PBE+D3(BJ) run on TiSnS4 (P3m1) finished: V/N = 20.7 Å^3/atom
MEAM (force field) run on 15R-silicon carbide (R3m), -1% equibiaxial strain in (0001) finished: V/N = 10.2 Å^3/atom [experiment: unstrained SiC (P3m1): volume = 10.33 Å³/atom (diffraction)]